Compound  Symmetry  Case  experiment  Functional  Remark  Result
B2 AlRu  Pm-3m, #221  -  density 7.87 g/cm³ (CsCl type (B2), theoretical density), a = 2.992 Å (quoted from Fleischer et al.)  LDA  -  ρ_calc 8.232 g/cm³; ⟨d_NN⟩ 2.560 Å; unit-cell edge length a 2.956 Å; minimum Ru–neighbor distance d_min 2.560 Å
Y4AsO4Cl  P2/m, #10  [010] axis strained by +1%, remaining dimensions unchanged  -  r2SCAN  -  strain-induced change in total energy 0.854 meV atom⁻¹; longitudinal stress in uniaxial tension (+) or compression (−) 1.821 GPa
anatase TiO2  I41/amd  -1% uniaxial strain along [001]  -  GFN1-xTB (tight binding)  -  lowest optical-branch frequency at the BZ center (negative for an imaginary mode) -54.67 cm-1
VCdF5  Cmcm, #63  -  -  PBE+U  -  E_f -2.90 eV/atom
BiInSe2Te  -  sheet, +1% biaxial strain in its plane  -  PBEsol  -  strain-induced change in total energy 1.204 meV atom⁻¹; mean in-plane 2D stress (positive = tensile) 0.821 N/m
pyrophanite (MnTiO3)  -  -  ordered moment 4.55 μB (trigonal, for Mn, 4.2 K)  r2SCAN  not the ground state  maximum local spin moment 4.457 μB
Cr2NiSe4  Fd-3m, #227  -  -  PBEsol  doubtful  average DOS within approximately ±0.4 eV of the Fermi level 0.551 states/eV per atom; spin polarisation of the electronic states near the Fermi level 54.40 %; maximum local spin moment 2.809 μB
InSc4N5  C2/m, #12  -  -  r2SCAN+D3(BJ)-ATM  -  volume per atom 11.5 Å3/atom
VTaS5  Cmcm, #63  under an applied pressure of 6 GPa  -  r2SCAN  -  volume per atom 23.0 Å3/atom
BaFI  F-43m, #216  -  -  PBE+D3  doubtful; without LO-TO splitting  ω_max(Γ) 119 cm-1
TiWS3Se  P3m1, #156  -  -  r2SCAN  doubtful: it includes the strain energy of another functional's geometry  E_f -0.97 eV/atom
Zn2Hg3Cd3Se8  Cmm2, #35  +0.8% isotropic strain within the (001) plane  -  PET-OMat-S (machine-learned potential)  -  lowest optical-branch frequency at the BZ center (negative for an imaginary mode) 22.64 cm-1